Computed values

## C49-titanium disilicide
r2SCAN meta-GGA results
ΔE$_{f}$: -0.6 eV atom⁻¹
lab value: TiSi2 (Fddd): formation enthalpy -170 kJ/mol (give or take 0.029, by high-temperature calorimetry)

## TiTaNbC$_{3}$ (titanium tantalum niobium carbide) (space group P3m1)
revTPSS results
density of states within about 0.4 eV of the Fermi energy: 0.312 states/eV per atom

## ZrCrSi (zirconium chromium silicide) (space group Pnma)
DFT (PBE) results
magnetization M: 0.0 μ_B/atom

## Ca$_{2}$LaTaO$_{6}$ (calcium lanthanum tantalum oxide) (space group Pmm2)
DFT (PBEsol) results
conduction-band effective mass: 0.59 mₑ

## In6AlAs4Sb3 (space group Imm2), -0.5% biaxial strain in the (001) plane
DFT-LDA results
ΔE vs. the undeformed cell: 0.343 meV atom⁻¹
average in-plane stress (σ$_{xx}$ + σ$_{yy}$)/2 (tensile > 0): -0.366 GPa

## CoPt$_{2}$NiSi$_{4}$ (cobalt platinum nickel silicide) (space group Pm)
SevenNet-0 (machine-learned potential) results
Voigt–Reuss–Hill shear modulus: 47.87 GPa
aggregate Young's modulus Y (VRH): 131.2 GPa

## VNbO$_{4}$ (vanadium niobium oxide) (space group I-4m2), +1% biaxial (001) strain at constant perpendicular cell length
DFT (PBE) results
magnetization M: 0.3 μ_B/atom

## magnesium germanium nitride (space group R-3m), ε$_{biax}$ = -1% in the (0001) plane
DFT (PBEsol) results
static relative permittivity: 21

## Al2PSb (space group P3m1)
PET-OMAD-S (machine-learned potential) results
ΔE$_{f}$: -0.3 eV atom⁻¹

## GaAlAs2 (space group P3m1)
DFT (PBE) results
mean atomic volume: 24 Å³ per atom

## Pb3HfTi2O9 (space group P4/mmm)
DFT (PBE) results
remark: doubtful
directional harmonic mean hole mass ⟨1/m$_{h}$*⟩⁻¹: 0.451 mₑ

## CdZnGa$_{4}$O$_{8}$ (cadmium zinc gallium oxide) (space group F-43m), using the CdZnAl$_{4}$O$_{8}$ cell parameters
DFT (PBEsol) results
mean nearest-neighbour distance: 1.944 Å
mean distance between the gallium site and the 6 closest atoms: 1.956 Å

## Ba$_{2}$SnTiO$_{6}$ (barium tin titanium oxide) (space group Amm2)
r2SCAN meta-GGA results
remark: doubtful
directional harmonic mean hole mass ⟨1/m$_{h}$*⟩⁻¹: 1.170 mₑ

## intermetallic TmCoGa$_{3}$ (space group Cmcm)
DFT (PBE) results
cell length a: 6.226 Å
lattice parameter b: 9.872 Å
lattice parameter c: 5.603 Å

## RbCl (space group Pm-3m), +2.4% uniaxial strain along [110]
HSE06@PBE results
calculated lowest direct band-gap energy E$_{dir}$: 6.450 eV
lab value: unstrained RbCl (Fm-3m): band gap 8.3 eV

## NbMoSe$_{3}$S (space group P3m1), +3% biaxial (0001) strain at constant perpendicular cell length
r²SCAN+rVV10 results
DOS at E$_{F}$: 0.521 states/eV per atom

## Cu$_{2}$CdSnO$_{4}$ (copper cadmium tin oxide) (space group C2/m)
r2SCAN meta-GGA results
minimum distance from Sn to its nearest neighbors: 2.041 Å
longest Sn–neighbour distance in the first coordination sphere: 2.122 Å

## Se (space group P3121)
DFT-LDA results
lowest optical-branch frequency at the BZ center (negative for an imaginary mode): 135.7 cm-1

## Ca$_{2}$TiZrO$_{6}$ (calcium titanium zirconium oxide) (space group P4/mmm)
rigid-ion Morse (force field) results
mean atomic volume: 13 Å³ per atom

## bcc tantalum
r²SCAN+D3(BJ) results
elastic modulus C$_{44}$: 82.65 GPa
lab value: C44 82 GPa (single crystal, 300 K)

## BiSb$_{3}$Se$_{6}$, isolated sheet
PW91 results
calculated band gap E$_{g}$: 0.6 eV

## cobalt (space group Fm-3m)
r2SCAN meta-GGA results
density of states within about 0.2 eV of the Fermi energy: 0.646 states/eV per atom
average electron speed at the Fermi level: 5.394 10⁵ m/s
spin polarization around the Fermi energy: -60.75 %
largest local spin magnetic moment μ$_{spin}$: 1.875 μ_B
lab value: Co (cubic close-packed (fcc), nanocrystalline, Fm-3m): ordered moment 1.8 μB (film, 21.6 nm, for Co, 300 K, SQUID magnetometry)

## AlGa$_{3}$N$_{3}$As (space group Cm)
DFT (PBE) results
density of states within about 0.2 eV of the Fermi energy: 0.071 states/eV per atom

## Hf2PtZn (space group P4mm)
revPBE results
density of states within about 0.2 eV of the Fermi energy: 0.588 states/eV per atom
average electron speed at the Fermi level: 3.988 10⁵ m/s